{"compound": "Pt4Ni3Al", "space_group": "I4/mmm", "method": "HSE06 hybrid DFT", "formation energy [eV per atom]": -0.62}
{"compound": "ZrInAgTe3", "space_group": "P2_1/m", "method": "HSE12", "calculated band gap [eV]": 0.52}
{"compound": "ZnRu2W", "space_group": "Fm-3m", "system": "at 10 gigapascals", "method": "HISS", "lowest optical phonon at the zone centre (negative if imaginary) [cm⁻¹]": 162.0}
{"compound": "AlLiO2", "space_group": "I-42d", "method": "r²SCAN+D3(BJ)", "volume [Å³ per atom]": 9.9, "measured": "AlLiO2 (P41212): volume 10.52 Å³/atom (diffraction)"}
{"compound": "SnCdBr6", "space_group": "R-3", "method": "r2SCAN meta-GGA", "remark": "without LO-TO splitting", "highest zone-center phonon [cm⁻¹]": 193}
{"compound": "TaPd2Al", "space_group": "P4/mmm", "system": "+1% biaxial strain in the (001) plane", "method": "r2SCAN meta-GGA", "calculated band gap [eV]": 0.00}
{"compound": "YSeI", "space_group": "Pmmn", "system": "-1% biaxial strain in the (001) plane", "method": "HSE06+D3", "longest distance from I to its first shell of neighbours [Å]": 3.021, "strain normal to the (001) plane [%]": 1.355}
{"compound": "HfPt2S2Se4", "space_group": "C2/m", "method": "rVV10", "volume [Å³ per atom]": 22.7}
{"compound": "ScCaS2", "space_group": "P6_3/mmc", "method": "GGA-PBEsol", "volume [Å³ per atom]": 19.4}
{"compound": "NaIO3", "space_group": "R3m", "method": "GGA-PBEsol", "lowest optical phonon at the zone centre (negative if imaginary) [cm⁻¹]": 44.19, "mean electronic relative permittivity": 3.933, "long-wavelength refractive index (mean over directions)": 1.983, "measured": "NaIO3 (orthorhombic, Pnma): refractive index 1.74 (at 589 nm, greatest principal value)"}
{"compound": "NbNaF6", "space_group": "Fm-3m", "method": "HSE06 hybrid DFT", "remark": "doubtful: two programs disagree under PBEsol", "mean distance from the Na site to its 6 nearest neighbours [Å]": 2.302}
{"compound": "Ni2AlCu3", "space_group": "P3m1", "method": "r²SCAN+rVV10", "remark": "doubtful", "magnetic moment [μB per atom]": 0.12}
{"compound": "TiTa2SiC4", "space_group": "P3m1", "method": "GGA-PBEsol", "volume [Å³ per atom]": 12.7}
{"compound": "ordered Ba0.5Sr0.5Au2AgZn2", "space_group": "C2/m", "system": "at 1.5 gigapascals", "method": "BEEF-vdW", "density of states within about 0.4 eV of the Fermi level [states/eV per atom]": 0.368}
{"compound": "Ta2AsPO10", "space_group": "P-4m2", "method": "GGA-PBEsol", "remark": "doubtful: the cell and its end members may not have kept one structure", "energy of mixing from TaPO5 and TaAsO5 in the P4/nmm structure [meV/atom]": 12.65}
{"compound": "famatinite Cu3SbS4", "method": "DFT-LDA", "density of states within about 0.2 eV of the Fermi level [states/eV per atom]": 0.199}
{"compound": "HfAg3LiSe4", "space_group": "P-43m", "method": "TM", "volume [Å³ per atom]": 25.1}
{"compound": "Cs2RbWBr6", "space_group": "Fm-3m", "method": "PET-MAD-S 1.6 (machine-learned potential)", "bulk modulus [GPa]": 17}
{"compound": "NiBa2Ge", "space_group": "R3m", "system": "in the Ba2PdGe lattice", "method": "GGA-PBEsol", "remark": "doubtful", "resistivity from phonons at 300 K (in the basal plane) [μΩ cm]": 62.80, "resistivity from phonons at 300 K (along c) [μΩ cm]": 357.6, "electron-phonon coupling constant λ": 0.220, "electrons' mean free path at 300 K [nm]": 6.692}
{"compound": "SnO", "space_group": "Pmn21", "system": "+1.5% shear strain between [100] and [010]", "method": "HSE06 hybrid DFT", "calculated smallest direct gap [eV]": 2.756, "measured": "unstrained SnO (P4/nmm): smallest direct gap 2.27 eV"}
{"compound": "Sb4Se3", "space_group": "Pnma", "method": "PET-OMat-S+D3(BJ) (machine-learned potential)", "remark": "doubtful: it relaxed to a cell whose proportions differ from the given one's by over 8%", "lowest optical phonon at the zone centre (negative if imaginary) [cm⁻¹]": 24.94}
{"compound": "AlB2N3", "space_group": "I-4m2", "system": "at 12 gigapascals", "method": "GGA-PBEsol", "lowest optical phonon at the zone centre (negative if imaginary) [cm⁻¹]": 329.5, "mean lattice thermal conductivity at 300 K [W/(m K)]": 243.5, "lattice thermal conductivity across the c axis at 300 K [W/(m K)]": 282.3, "mean lattice thermal conductivity at 300 K with a single isotope of each element [W/(m K)]": 261.1}
{"compound": "Al6AsN5", "space_group": "P31m", "method": "GGA-PBEsol", "formation energy [eV per atom]": -1.15}
{"compound": "NbCrN", "space_group": "P4/nmm", "method": "SCAN", "volume [Å³ per atom]": 11.2, "measured": "volume 11.36 Å³/atom (diffraction)"}